Simulation summary

Crystal	Space group	Theory	Result	experimental value
calcite-type gallium borate	-	AM05	volume 8.7 Å^3/atom	volume 8.53 Å³/atom (100 K, diffraction)
cobalt niobate	Pbcn, orthorhombic	revPBE	formation enthalpy -2.08 eV/atom	-
barium nickel tungstate	Fm3̄m, cubic	HSE06+D3	Ni spin moment 1.74 Bohr magnetons	ordered moment 2.3 μB (perovskite, for Ni, neutron diffraction)
NaV₂O₅	Pmmn, orthorhombic	HSE	V spin moment 0.39 Bohr magnetons	-